Ga1 In3 Se3 Te1 [R3m, rhombohedral]
functional: HSE06+D3
theoretical smallest direct gap: 0.887 eV

Cr1 O6 Pb2 W1 [Fm-3m, cubic], uniaxially strained by +0.8% along [110]
functional: HSE06
largest spin moment on one atom: 2.665 μB

PdCoNi2Si8 [R-3m], at 6 GPa
functional: r2SCAN
density of states within about 0.4 eV of the Fermi level: 0.197 states/eV per atom

Mo1 Se6 Sn1 Ti1 [P3m1, trigonal]
functional: rVV10
formation energy: -0.52 eV per atom

CaSiF₆ (calcium hexafluorosilicate) [R-3, rhombohedral]
functional: optPBE-vdW
mean electron effective mass: 0.58 electron masses

Hf1 P4 Ti2 [Immm, orthorhombic]
functional: r2SCAN
formation energy: -0.96 eV per atom

antifluorite dimagnesium carbide, ε_biax = -2.25% in the (001) plane
functional: HSE06
theoretical band gap: 1.36 eV

Ti3VC2P2 [P-3m1], +2.4% uniaxial strain along [0001]
functional: HSE06
theoretical band gap: 0.00 eV

C4H8N3O4P [P1], at 4.5 GPa
functional: HSE06+D3
longest distance from P to its first shell of neighbours: 1.557 Å
change in volume: -15.67 %

Cd1 F6 V1 [Fm-3m, cubic], moments aligned ferromagnetically
functional: r2SCAN
remark: doubtful: it includes the strain energy of another functional's geometry
formation energy: -2.81 eV per atom

Fe1 La2 Ru1 Si4 [Amm2, orthorhombic]
functional: N12
volume: 17.7 Å³ per atom

Fe1 O6 Ti3 [Cmc2₁, orthorhombic]
functional: LAK
remark: doubtful: it includes the strain energy of another functional's geometry
formation energy: -2.82 eV per atom

Cu1 Rh4 Sc5 [P4/mmm, tetragonal]
functional: optPBE-vdW
theoretical band gap: 0.00 eV

CV2 [P-3m1], -1.2% uniaxial strain along [0001]
functional: HSE06
volume: 10.4 Å³ per atom
expt.: unstrained CV2 (Pbcn): volume = 10.99 Å³/atom (diffraction)

Ge4 S1 Se1 Sn4 Te6 [P-1, triclinic]
functional: AM05
remark: doubtful: it includes the strain energy of another functional's geometry
formation energy: -0.21 eV per atom

C₁₆H₆Cl₂N₄ [P2₁/c, monoclinic], at 1 gigapascals
functional: HSE06+D3(BJ)
volume: 10.6 Å³ per atom
expt.: C16H6Cl2N4 (P21/c) at ambient pressure: volume = 11.69 Å³/atom (296 K, diffraction)

GdNbO₄ (gadolinium niobate) [C2/c, monoclinic], uniaxially strained by +1% along [010]
functional: HSE06
remark: doubtful: the k-points may have missed a band edge, or a crossing of bands
theoretical band gap: 5.16 eV
expt.: unstrained GdNbO4 (monoclinic fergusonite, C2/c): band gap = 4.93 eV (powder, UV-vis diffuse reflectance)

rock-salt tantalum carbide, ε_biax = +1.6% in the (001) plane
functional: PBEsol
volume: 11.3 Å³ per atom
expt.: unstrained TaC (Fm-3m): volume = 11.04 Å³/atom (diffraction)

RbTlIn2Cl4 [P2/m]
functional: LDA (VWN)
theoretical smallest direct gap: 1.866 eV

Co1 Ge1 Ir1 Si3 [R3m, rhombohedral]
functional: MACE-MPA-0 (machine-learned potential)
elastic constant C44: 43.51 GPa
Poisson's ratio (Hill average): 0.404
longitudinal speed of sound in a polycrystal: 5.296 km/s
transverse speed of sound in a polycrystal: 2.123 km/s
elastic Debye temperature: 291.7 K

As1 C2 Cl4 N3 [Cmcm, orthorhombic]
functional: LDA
formation energy: -0.17 eV per atom

Re3 S5 Ta1 Te3 [Pm, monoclinic]
functional: rev-vdW-DF2
formation energy: -0.47 eV per atom

Gd₂C (digadolinium carbide) [R-3m, rhombohedral]
functional: r2SCAN
bulk modulus: 50 GPa

SiSe₂ (silicon diselenide) [P2₁/c, monoclinic]
functional: HSE06+D3(BJ)
theoretical smallest direct gap: 3.295 eV

TiAl2 [Cmmm], +0.75% biaxial strain in the (100) plane
functional: N12
volume: 15.6 Å³ per atom
expt.: unstrained TiAl2 (Cmmm): volume = 16.09 Å³/atom (diffraction)

Hf5 N3 Si2 [R-3m, rhombohedral]
functional: PBEsol
volume: 13.9 Å³ per atom

Mg7 S6 Se2 Sn1 [P3m1, trigonal]
functional: PBEsol
formation energy: -1.19 eV per atom

O6 Sb1 Sr1 Ta1 [P312, trigonal]
functional: r2SCAN
formation energy: -2.68 eV per atom

Cs2 Hf1 O3 [Cmce, orthorhombic]
functional: r2SCAN
lowest optical phonon at the zone centre (negative if imaginary): 23.64 cm⁻¹
mean electronic relative permittivity: 2.925
long-wavelength refractive index (mean over directions): 1.710

Ga6P2AsSb3 [P3m1]
functional: SevenNet-l3i5 (machine-learned potential)
formation energy: -0.21 eV per atom

Y3FeIn [Pm-3m]
functional: r2SCAN
volume: 26.9 Å³ per atom

C14H8Se2 [P21/c], at 6 GPa
functional: HSE06+D3
remark: doubtful: two programs disagree under rVV10
lattice constant a: 11.41 Å
expt.: C14H8Se2 (P21/c): a = 12.037, b = 6.025, c = 8.42 Å (on the paper's own axes)